According to DFT (PBE), NaAg2BiTe4 (space group No. 121) has a volume of 37.6 Å³/atom.

At the vdW-DF-cx level, spinel Y2CdS4 shows a hole mass (harmonic mean over directions) of 0.505 m_e.

At the vdW-DF-cx level, TiMoSe2Te2 (space group P3m1) shows a density of states within about 0.2 eV of the Fermi level of 0.365 states/eV per atom.

According to DFT (PBE), Ni4SiGe3 (space group Pm) (+3% biaxial strain in the (010) plane) has a lattice constant a of 5.515 Å, a lattice constant b of 3.283 Å, a lattice constant c of 5.974 Å, a density of 7.380 g/cm³, a mean distance to the nearest neighbour of 2.354 Å and a shortest distance from Si to its first shell of neighbours of 2.294 Å.

According to Stillinger-Weber (force field), Cd2Zn3S4Se (space group No. 160) (-2.4% biaxial strain in the (0001) plane) has a volume of 21.5 Å³/atom.

At the revTPSS level, AgCuGeSe3 (space group No. 8) (remark: doubtful: it includes the strain energy of another functional's geometry) shows an energy of formation of -0.12 eV/atom.

According to DFT (PBE), rock-salt ScN (space group Fm-3m) has an energy of formation of -2.20 eV/atom. Measurements on ScN (Fm-3m) find a formation enthalpy of -68 kcal/mol (298 K).

At the rev-vdW-DF2 level, Ge2SbScTe5 (space group P3m1) (+1% uniaxial strain along [1-100]) shows a lattice constant a of 4.244 Å, a lattice constant c of 17.01 Å, a density of 5.985 g/cm³, a mean distance to the nearest neighbour of 2.929 Å, a shortest distance from Ge to its first shell of neighbours of 2.903 Å and a longest distance from Ge to its first shell of neighbours of 3.109 Å.

According to DFT (PBEsol), manganese silicon nitride (MnSiN2) (space group No. 33) (+1.2% biaxial strain in the (001) plane) has a volume of 10.5 Å³/atom. When unstrained MnSiN2 (Pna21) is measured, the volume is 10.89 Å³/atom (diffraction).

According to PBE+D3(BJ), TaPtS4 (space group No. 10) (at 1 GPa) has a density of states within about 0.2 eV of the Fermi level of 0.565 states/eV per atom.

At the PET-MAD-S 1.6+D3(BJ) (machine-learned potential) level, ordered Ge0.5Si0.5O2 (space group No. 14) (+0.75% uniaxial strain along [001]) shows a volume of 8.5 Å³/atom.

At the optB86b-vdW level, NbSeTe (space group No. 156) (+2.25% biaxial strain in the (0001) plane) (remark: doubtful) shows a density of states within about 0.4 eV of the Fermi level of 0.760 states/eV per atom.

According to DFT (PBE), Hf2SnSiO8 (space group No. 35) (-0.75% biaxial strain in the (010) plane) has a volume of 11.3 Å³/atom.

At the DFT (PBEsol) level, YIn2Cu3O6 (space group No. 12) shows a lattice constant a of 5.852 Å, a lattice constant b of 10.13 Å, a lattice constant c of 6.064 Å, a density of 5.905 g/cm³, a mean distance to the nearest neighbour of 1.917 Å and a β of the conventional cell of 108.8 °.

At the DFT (PBEsol) level, Pb3GeSn2 (space group No. 44) (+3% biaxial strain in the (010) plane) shows a density of states within about 0.2 eV of the Fermi level of 0.225 states/eV per atom, an energy relative to the unstrained cell of 12.87 meV/atom and a mean in-plane stress, positive in tension of 1.911 GPa.

At the GW (G₀W₀@PBE) level, trimagnesium diphosphide (Mg3P2) (space group No. 224) shows a calculated smallest direct gap of 1.838 eV. Experiment gives Mg3P2 (Ia-3) a band gap of 1.6 eV (approximate value).